Simulation summary

Formula  Symmetry  System  Functional  Remark  Result  lab value
La3MnAl2O9  P4/mmm  -  PBE  doubtful  density of states within about 0.4 eV of the Fermi level 0.093 states/eV per atom; spin polarisation near the Fermi level 1.57 %  -
thortveitite-type copper pyrophosphate  -  using the Mn2P2O7 cell parameters  r²SCAN  -  density of states within about 0.4 eV of the Fermi level 0.179 states/eV per atom; spin polarisation near the Fermi level -95.42 %; largest spin moment on one atom 0.726 μB  -
manganese nickel phosphide MnNiP  Pnma  -  PBE  -  density of states within about 0.4 eV of the Fermi level 0.583 states/eV per atom; spin polarisation near the Fermi level -43.85 %; largest spin moment on one atom 2.344 μB  -
PdNi7Ge4Si4  Pm  +1.6% uniaxial deformation along [001], cell otherwise fixed  BLYP  -  density of states within about 0.4 eV of the Fermi level 0.319 states/eV per atom  -
Ca2RuO4  Cmce  -  revPBE  -  density of states within about 0.4 eV of the Fermi level 0.385 states/eV per atom; spin polarisation near the Fermi level -10.49 %; largest spin moment on one atom 0.951 μB  Ca2RuO4 (Pbca): ordered moment = 1.3 μB (for Ru, by neutron diffraction, on a powder)
Hf6CN5  C2/m  -1.6% uniaxial strain along [100]  PBE  -  density of states within about 0.4 eV of the Fermi level 0.267 states/eV per atom; energy relative to the unstrained cell 4.985 meV/atom; uniaxial stress, positive in tension -8.473 GPa  -
niobium tungsten sulfide NbW3S8  P-6m2  -1% equibiaxial strain in (0001)  PBE+D3(BJ)  -  density of states within about 0.4 eV of the Fermi level 0.189 states/eV per atom; energy relative to the unstrained cell 3.378 meV/atom; mean in-plane stress, positive in tension -2.965 GPa  -
Sn3V2S2Se8  P3m1  -  optB88-vdW  -  density of states within about 0.4 eV of the Fermi level 0.430 states/eV per atom; spin polarisation near the Fermi level 69.00 %; largest spin moment on one atom 1.321 μB  -
Mn2FeTe3  R-3c  -3% biaxial strain in the (0001) plane  PBEsol  -  density of states within about 0.4 eV of the Fermi level 1.166 states/eV per atom; spin polarisation near the Fermi level -38.42 %; largest spin moment on one atom 2.656 μB; mean in-plane stress, positive in tension -3.938 GPa  -
SnGeSb4Te8  P2/m  -  revPBE  -  density of states within about 0.4 eV of the Fermi level 0.452 states/eV per atom  -
cobalt nickel silicide Co3NiSi8  C2/m  uniaxially strained by +0.5% along [010]  r²SCAN  -  density of states within about 0.4 eV of the Fermi level 0.263 states/eV per atom; energy relative to the unstrained cell 0.239 meV/atom; uniaxial stress, positive in tension 1.151 GPa  -
zirconium titanium vanadium nitride ZrTi3V2N6  Pmm2  -  rSCAN  -  density of states within about 0.4 eV of the Fermi level 0.561 states/eV per atom  -
zirconium titanium silicide Zr3Ti5Si8  Pmm2  -  LDA  -  density of states within about 0.4 eV of the Fermi level 0.600 states/eV per atom  -
titanium tantalum niobium nitride TiTaNbN3  C2/m  -  r²SCAN  -  density of states within about 0.4 eV of the Fermi level 0.422 states/eV per atom; energy relative to the Imm2 order 2.975 meV/atom  -
tungsten titanium rhenium sulfide WTi2ReS8  P-6m2  (0001) in-plane biaxial strain of +1.6%, no out-of-plane cell relaxation  PBE  doubtful: the average over energy may be far from the value at the Fermi level itself, and can even change the other way  density of states within about 0.4 eV of the Fermi level 0.364 states/eV per atom  -
zirconium tungsten carbide ZrWC  Ima2  -  LDA  -  density of states within about 0.4 eV of the Fermi level 0.480 states/eV per atom  -
Au5CuSn6 intermetallic  P-3m1  +1.6% equibiaxial strain in (0001)  LDA  -  density of states within about 0.4 eV of the Fermi level 0.352 states/eV per atom  -
Fe13Mn3 intermetallic  P4/mmm  -  PW91  -  density of states within about 0.4 eV of the Fermi level 1.091 states/eV per atom; spin polarisation near the Fermi level 42.66 %; largest spin moment on one atom 2.339 μB  -
aluminum antimonide  Immm  -  PBE  -  density of states within about 0.4 eV of the Fermi level 0.352 states/eV per atom; highest zone-centre vibration of the computed cell 229.9 cm⁻¹  -
titanium vanadium oxide Ti3VO8  P-4m2  under 7.5 GPa  LAK  -  density of states within about 0.4 eV of the Fermi level 0.214 states/eV per atom; spin polarisation near the Fermi level 98.91 %; largest spin moment on one atom 1.032 μB  -
Cu12Sn2SiGe  Fmm2  -2% equibiaxial strain in (010)  PBE  -  density of states within about 0.4 eV of the Fermi level 0.255 states/eV per atom; mean in-plane stress, positive in tension -2.884 GPa  -
ThCo3 intermetallic  R-3m  +0.5% equibiaxial strain in (0001)  optB88-vdW  -  density of states within about 0.4 eV of the Fermi level 1.471 states/eV per atom; spin polarisation near the Fermi level -9.03 %; largest spin moment on one atom 0.365 μB  -
Ti2Pt2GeSi  Pmn2_1  uniaxially strained by +0.5% along [010]  PBEsol  doubtful: the average over energy may be far from the value at the Fermi level itself, and can even change the other way  density of states within about 0.4 eV of the Fermi level 0.442 states/eV per atom  -
lead tin mercury sulfide Pb3Sn2HgS6  P4mm  under 0.5 GPa  LDA  -  density of states within about 0.4 eV of the Fermi level 0.198 states/eV per atom  -